Al7P2N3Sb2 (Cm)
functional: OFR2
electronic DOS in a window of about ±0.4 eV centered on the Fermi energy: 0.127 states/eV per atom

LuPd3Au (P-1)
functional: r2SCAN-L
calculated band gap: 0.00 eV

FeCoMn (#62), under uniaxial strain of -1% in the [010] direction
functional: r2SCAN
electronic DOS in a window of about ±0.4 eV centered on the Fermi energy: 1.140 states/eV per atom
energy relative to the unstrained structure: 1.601 meV/atom
uniaxial stress (+ tensile, − compressive): -5.467 GPa

Mg2V3O8 (C2/m)
functional: HSE06
highest spin moment of any atom: 0.982 μ_B

CoPt5Zn4 (P4/mmm), +0.5% biaxial strain in the (001) plane
functional: r2SCAN
calculated band gap: 0.00 eV

Si<sub>3</sub>NbC<sub>2</sub>N<sub>2</sub> (#160)
functional: PET-OMat-S (machine-learned potential)
formation energy from the elements: -0.06 eV atom⁻¹

C6H18SSi2 (C2/c), at 6 GPa
functional: DSH
calculated band gap: 7.78 eV

Hg2MgSeTe2 (P3m1)
functional: r2SCAN
cell volume per atom: 32.5 Å3/atom

Ti<sub>2</sub>SnPtS<sub>8</sub> (#10), ε<sub>biax</sub> = +0.5% in the (001) plane
functional: r2SCAN+D3(BJ)
energy relative to the unstrained structure: 0.463 meV/atom
mean in-plane stress σ<sub>∥</sub> (positive = tensile): 0.798 GPa

PbBeZn2Te4 (P3m1)
functional: PET-OMat-S+D3(BJ) (machine-learned potential)
formation energy from the elements: -0.24 eV atom⁻¹

La<sub>2</sub>Au<sub>3</sub>Al<sub>4</sub>Ge (#115), under uniaxial strain of -3% in the [100] direction
functional: r2SCAN+SOC
cell volume per atom: 20.3 Å3/atom

CdHg<sub>2</sub>Zn<sub>2</sub>Te<sub>5</sub> (#160)
functional: HSE06
electron band mass: 0.06 m0

C<sub>6</sub>H<sub>11</sub>NO<sub>5</sub> (#1), under uniaxial strain of +1% in the [010] direction
functional: HSE06+D3(BJ)
calculated E<sub>g</sub> (direct): 6.780 eV

Hg4SSe3 (P3m1)
functional: PBEsol
lowest optical phonon frequency at Γ (imaginary shown as negative): 19.06 cm⁻¹

Mg<sub>2</sub>PN<sub>3</sub> (#36)
functional: HSE06
calculated band gap: 5.13 eV
measured: band gap = 5.0 eV (powder, diffuse reflectance)

CsGaTe<sub>2</sub> (#40)
functional: WC
remark: doubtful: it includes the strain energy of another functional's geometry
formation energy from the elements: -0.65 eV atom⁻¹

ZnNi5 (Cmmm)
functional: rVV10
net magnetization: 0.34 μ_B/atom

SiGe (P-6m2), +1.5% biaxial strain in the (10-10) plane, other dimensions held
functional: PET-MAD-S 1.6 (machine-learned potential)
remark: without LO-TO splitting
top zone-centre optical mode: 446 cm⁻¹
measured: Si0.5Ge0.5 (diamond-type random alloy, Fd-3m): highest zone-centre phonon = 490 cm⁻¹ (film, 300 K, Raman scattering)

Ti<sub>4</sub>MoCu<sub>3</sub> (#123), under uniaxial strain of -1.6% in the [100] direction
functional: MACE-MPA-0 (machine-learned potential)
energy relative to the unstrained structure: 1.048 meV/atom
uniaxial stress (+ tensile, − compressive): -1.361 GPa

BaPdP (#194)
functional: HSE06
remark: doubtful: it includes the strain energy of another functional's geometry
formation energy from the elements: -1.07 eV atom⁻¹

Hg<sub>3</sub>Zn<sub>3</sub>SSe<sub>5</sub> (#156)
functional: PBEsol
remark: without LO-TO splitting
top zone-centre optical mode: 275 cm⁻¹

Cu<sub>7</sub>Ni (#225)
functional: EAM (force field)
bulk modulus B<sub>0</sub>: 137 GPa

BaMg2AgSi (I4mm), +1% biaxial strain in the (001) plane
functional: PBEsol
energy relative to the unstrained structure: 0.992 meV/atom
mean in-plane stress σ<sub>∥</sub> (positive = tensile): 0.694 GPa

Ta3NbO10 (Cm), at 8 GPa
functional: TM
calculated E<sub>g</sub> (direct): 2.822 eV